Computed values

At the r2SCAN+D3(BJ) level, α-CF4 (space group C2/c) (+1% biaxial strain in the (001) plane) shows a volume of 12.8 Å³/atom. In experiments on unstrained CF4 (C2/c), the volume is 13.32 Å³/atom (diffraction).
At the DFT-LDA level, FeMn$_3$Pd$_2$ (space group P4/mmm, tetragonal) shows a calculated band gap of 0.00 eV.
According to DFT (PBEsol), C$_2$Nb$_2$Zr (space group Immm, orthorhombic) has a calculated band gap of 0.00 eV.
At the rSCAN level, PtSe$_6$SnZr (space group P3m1, trigonal) (+2% (0001) biaxial strain) shows a calculated smallest direct gap of 0.933 eV.
According to DFT (PBEsol), Bi$_2$GeSe$_4$ (space group R-3m, rhombohedral) has a volume of 24.6 Å³/atom.
At the HSEsol level, NbRe2S3Se3 (space group P3m1) shows a calculated band gap of 0.00 eV.
At the DFT (PBEsol) level, CoNi (space group Pmma, orthorhombic) shows an orbital moment of the most magnetic element of 0.070 μB.
At the PBEsol+DMFT level, VSn2PtS8 (space group P2/m) (-2.4% uniaxial strain along [100]) shows a largest lasting moment of a d shell in the paramagnet of 0.984 μB, a largest instantaneous moment of a d shell of 1.923 μB and a mass enhancement of the quasiparticles of 1.994.
According to rev-vdW-DF2, Ga7AlSe5S3 (space group P3m1) (+2.25% biaxial strain in the (0001) plane) has a volume of 24.5 Å³/atom.
According to PET-MAD-S 1.6 (machine-learned potential), Hf$_4$Se$_3$Te (space group P1, triclinic) has a bulk modulus of 119 GPa.
According to SOGGA11, Ni$_6$SnSr$_2$ (space group C2/m, monoclinic) has a formation energy of -0.08 eV/atom.
At the DFT-LDA level, Br$_4$CdTi$_2$ (space group C2/m, monoclinic) (remark: doubtful: it includes the strain energy of another functional's geometry) shows a formation energy of -1.16 eV/atom.
According to r2SCAN meta-GGA, Pd$_5$PtSn$_8$ (space group P2/m, monoclinic) (+3.6% [001]/[010] shear strain) has a density of states within about 0.4 eV of the Fermi level of 0.339 states/eV per atom, an energy relative to the unstrained cell of 3.489 meV/atom and a shear stress of 1.473 GPa.
At the r2SCANh level, HfGeO$_4$ (hafnium germanate) (space group Cmmm, orthorhombic) shows an onset of strong absorption (10 per μm) of 6.467 eV, a reflectance at 589 nm of 11.26 %, a refractive index at 589 nm of 2.010, an extinction coefficient at 589 nm of 0.000, a refractive index at 193 nm of 2.525 and an extinction coefficient at 193 nm of 0.142.
At the r2SCAN meta-GGA level, PtV (space group P4/nmm, tetragonal) (in the VNi lattice) shows a density of states within about 0.2 eV of the Fermi level of 0.679 states/eV per atom and a mean Fermi velocity of 3.803 10⁵ m/s.
At the MS-B86bl level, PuRh$_3$ (space group Pm-3m, cubic) (+2% (110) biaxial strain) shows a volume of 15.6 Å³/atom. When unstrained PuRh3 (Pm-3m) is measured, the volume is 16.11 Å³/atom (diffraction).
According to HSE06 hybrid DFT, F$_2$H$_2$OV$_2$ (space group C2/c, monoclinic) (+3.6% [010]/[001] shear strain) has a net magnetic moment of 0.57 μB/atom.
According to HSE06 hybrid DFT, Li2C2N2SeS (space group Pm) has a calculated smallest direct gap of 5.269 eV and a hole mass (harmonic mean over directions) of 1.241 m_e.
At the r2SCAN+D3(BJ) level, AgAuGa$_2$O$_4$ (space group C2, monoclinic) shows a mean electron effective mass of 0.48 m_e.
At the AM05 level, Mg$_4$MnSTe$_4$ (space group I-4, tetragonal) shows a calculated band gap of 1.57 eV.
At the DFT-LDA level, Ag$_2$BaSe$_4$Sn (space group I-42m, tetragonal) shows a density of states within about 0.2 eV of the Fermi level of 0.032 states/eV per atom.
At the r2SCAN meta-GGA level, chalcopyrite BCuSe$_2$ (-0.5% (100) biaxial strain) shows an onset of strong absorption (10 per μm) of 2.737 eV, a reflectance at 589 nm of 29.70 %, a refractive index at 589 nm of 3.396, an extinction coefficient at 589 nm of 0.002, a refractive index at 193 nm of 2.722 and an extinction coefficient at 193 nm of 1.709.
At the HSE06 hybrid DFT level, Hf6SnSi (space group Pm-3) (on the lattice of Hf6WSi) shows a calculated band gap of 0.00 eV.
At the HSE06 hybrid DFT level, Hf4FeZn3 (space group P4/mmm) (no spin) shows a density of states within about 0.4 eV of the Fermi level of 0.274 states/eV per atom.